First-principles data

[GGA-PBEsol] KCuVN2 (P-4m2): density of electronic states g(E) within roughly 0.2 eV on either side of the Fermi level = 0.418 states/eV per atom, spin polarisation of the electronic states near the Fermi level = 34.73 %, largest local magnetic moment (spin contribution) = 0.812 μ_B
[SevenNet-0 (machine-learned potential)] HfNb2V3N6 (P3m1): formation energy per atom = -1.07 eV atom⁻¹
[PBE+U] Li4Fe3O6 (P1): largest local magnetic moment (spin contribution) = 4.230 μ_B
[PET-MAD-S 1.6 (machine-learned potential)] Hg3Sb2 (Pn-3m): formation energy per atom = 0.30 eV atom⁻¹
[GGA-PBEsol] K2Hg3Si2S8 (C2), on the lattice of K2Hg3Ge2S8: calculated bandgap energy = 1.61 eV
[PBE0] CdZnO2 (P-4m2): calculated minimum direct energy gap = 2.140 eV
[GGA-PBE] InAlN2 (P3m1): relative energy vs. the I-42d polymorph = 86.52 meV per atom
[GGA-PBE] rock-salt SnSe, under biaxial strain of +0.8% in the (001) plane: V/N = 28.6 Å3/atom; vs expt.: unstrained SnSe (Fm-3m): volume 27.27 Å³/atom (diffraction)
[LDA] InGaSe2, two-dimensional structure, +0.8% in-plane uniaxial strain perpendicular to the shortest lattice vector (remark: doubtful): valence band maximum below the vacuum level = 6.05 eV
[GGA-PBEsol] V2RuCoSi2 (R-3m), under biaxial strain of -1.5% in the (0001) plane: density of electronic states g(E) within roughly 0.2 eV on either side of the Fermi level = 0.902 states/eV per atom, E_strained − E_unstrained = 3.866 meV per atom, direction-averaged in-plane stress σ_ip (positive for tension) = -3.045 GPa
[PET-OMAD-S (machine-learned potential)] SiGe (R-3m): bulk modulus = 76 GPa
[PET-OMAD-S (machine-learned potential)] TaSiC2 (P63mc), at 5 GPa: V/N = 11.9 Å3/atom
[GGA-PBEsol] In2Al5P7 (R3m): formation energy per atom = -0.45 eV atom⁻¹
[SevenNet-l3i5 (machine-learned potential)] CuInHf2O6 (P4/mmm) (remark: without LO-TO splitting): highest optical phonon frequency at Γ = 753 1/cm
[GGA-PBEsol] CuAu-ordered Ga2SbAs (P-4m2), under biaxial strain of +1.6% in the (100) plane: minimum optical phonon frequency ω_min at the Γ point (imaginary modes negative) = 61.08 1/cm
[GGA-PBEsol] Sb (Cmmm): density of electronic states g(E) within roughly 0.4 eV on either side of the Fermi level = 0.530 states/eV per atom
[WC] La2GaAlO6 (R-3): calculated bandgap energy = 4.26 eV
[rVV10] Ge3S4Se2 (P-3m1): density ρ = 4.326 g/cm³, average nearest-neighbor distance = 2.505 Å, a-axis length = 3.549 Å, cell length c = 17.73 Å, average distance from the Ge site to its 6 nearest neighbors = 2.518 Å
[optB86b-vdW] YP (Fm-3m): Poisson's ratio (Voigt–Reuss–Hill average) = 0.220, polycrystalline P-wave velocity = 6.238 km s⁻¹, isotropic aggregate V_S = 3.739 km s⁻¹, Debye temperature derived from elastic moduli = 436.7 K
[GGA-PBEsol] Na3Ag3O2I2 (P-4m2), under biaxial strain of -2% in the (001) plane (remark: doubtful): hole conductivity effective mass (directional harmonic mean) = 1.268 m0
[HSE06@PBE] Ga5Al3N8 (Cm), under biaxial strain of -2.4% in the (001) plane: calculated minimum direct energy gap = 3.975 eV
[GGA-PBEsol] TiTaNbC3 (P-3m1), P-3m1 chemical order, 0% hetero-pairs (remark: doubtful: it includes the strain energy of another functional's geometry): energy difference ΔE with respect to the P3m1 ordered configuration = 1.298 meV per atom
[PBE0@PBE] SnCSi2O8 (C2), pressure: 2 GPa: calculated bandgap energy = 5.54 eV
[MACE-MPA-0 (machine-learned potential)] Sn3C2Ge (Imm2): minimum optical phonon frequency ω_min at the Γ point (imaginary modes negative) = 79.54 1/cm
[PET-OMat-S (machine-learned potential)] HfZr3O8 (I-42m), under biaxial strain of +0.75% in the (110) plane: V/N = 11.6 Å3/atom
[GGA-PBE] AlIn (R-3m): density ρ = 5.283 g/cm³, average nearest-neighbor distance = 3.107 Å, a-axis length = 3.213 Å, cell length c = 14.95 Å, d_min(In–any atom) = 3.107 Å
[LDA] MnP-type NiSi (Pnma): density of electronic states g(E) within roughly 0.2 eV on either side of the Fermi level = 0.268 states/eV per atom
[r²SCAN] Cu2CoSnSe4 (C2), +3% biaxial strain in the (001) plane: net magnetization = 0.00 μB/atom
[GGA-PBE] K4ZnCSe (R3m), under biaxial strain of -2% in the (0001) plane: V/N = 31.1 Å3/atom
[GGA-PBEsol] HfGe2SiO8 (C2/m): V/N = 9.7 Å3/atom
[HSE03] ScAlN2 (P4/mmm), +0.8% biaxial strain in the (110) plane: calculated minimum direct energy gap = 1.610 eV
[PBE+D3] Sn2S3Se (Cm): calculated minimum direct energy gap = 1.195 eV